Computed values

DFT (PBEsol) run on BaSnS2 (space group C2/c) finished: volume = 28.6 Å³ per atom [observed: BaSnS2 (P21/c): volume 28.57 Å³/atom (diffraction)]
r2SCAN+rVV10 run on In2La5Rb2Te6 (space group P-3m1) finished: volume = 36.3 Å³ per atom
r2SCAN+D4 run on palladium ditelluride (space group P-3m1) finished: volume = 24.6 Å³ per atom [observed: volume 23.90 Å³/atom (113 K, diffraction)]
DFT (r2SCAN) run on SnNiFe (space group F-43m) finished: volume = 16.5 Å³ per atom
DFT (r2SCAN) run on Pt3Co (space group Pm-3m) finished: volume = 14.5 Å³ per atom [observed: volume 14.06 Å³/atom (diffraction)]
DFT (r2SCAN) run on Ti11Si6Te2 (space group Cmce) finished: volume = 16.3 Å³ per atom
r2SCAN+rVV10 run on ordered WTe0.5Se1.5 (space group R3m) finished: volume = 22.1 Å³ per atom
DFT (r2SCAN) run on ZnScPO8S (space group I-4m2) finished: volume = 10.4 Å³ per atom
DFT (r2SCAN) run on V8Mg2Li5NaB18F2 (space group P3m1) finished: volume = 10.0 Å³ per atom
r2SCAN+rVV10 run on silver antimony telluride (space group P4/mmm) finished: volume = 27.7 Å³ per atom [observed: volume 27.91 Å³/atom (293 K, diffraction)]
DFT (r2SCAN) run on Al3Ni4Ta (space group R-3m) finished: volume = 12.6 Å³ per atom
r2SCANh run on Tl3BaSr8PdNb11O40 (space group Pm) finished: volume = 14.3 Å³ per atom
DFT (r2SCAN) run on ZnB3N3Te (space group P-3) finished: volume = 15.0 Å³ per atom
DFT (r2SCAN) run on Nb3TlO8 (space group P21/m) finished: volume = 16.0 Å³ per atom
DFT (r2SCAN) run on Zr11Cu10Ba12O39 (space group P-42m) finished: volume = 15.2 Å³ per atom
hybrid DFT (HSE06) run on Bi3YO6 (space group R-3) finished: volume = 17.6 Å³ per atom
DFT (r2SCAN) run on Al6Ca2O11 (space group C2/m) finished: volume = 9.9 Å³ per atom
DFT (r2SCAN) run on Cu2Se (space group P-3m1) finished: volume = 17.0 Å³ per atom [observed: Cu2Se (F-43m): volume 16.60 Å³/atom (diffraction)]
DFT (r2SCAN) run on Cu2SiO3 (space group P2221) finished: volume = 16.1 Å³ per atom
DFT (r2SCAN) run on Ru5TiHf3Y (space group R3m) finished: volume = 16.9 Å³ per atom
DFT (r2SCAN) run on ordered Ga0.75Al0.25N (space group P-43m) finished: volume = 11.1 Å³ per atom
DFT (r2SCAN) run on CuPaSi (space group P63/mmc) finished: volume = 18.2 Å³ per atom
hybrid DFT (HSE06) run on cadmium metaborate (space group I-4) finished: volume = 9.2 Å³ per atom
DFT (r2SCAN) run on ZrHf3Lu2C3N3 (space group Pmma) finished: volume = 12.7 Å³ per atom
DFT (r2SCAN) run on Ag4Ti5 (space group I4/mmm) finished: volume = 17.1 Å³ per atom
DFT (r2SCAN) run on AlInCd4Mg10Tl2Se16 (space group Pm) finished: volume = 27.4 Å³ per atom
r2SCAN+rVV10 run on Ga5Zn4CsSe12 (space group P1) finished: volume = 24.8 Å³ per atom
DFT (r2SCAN) run on Y3O6B (space group Cmc21) finished: volume = 12.6 Å³ per atom
DFT (r2SCAN) run on 2H-CuYO2 finished: volume = 15.3 Å³ per atom
DFT (r2SCAN) run on ThYO3I (space group P-3m1) finished: volume = 19.6 Å³ per atom
r2SCAN+rVV10 run on Th3ON2Te2 (space group P-4m2) finished: volume = 22.1 Å³ per atom
DFT (r2SCAN) run on NbTi3B4 (space group Amm2) finished: volume = 10.8 Å³ per atom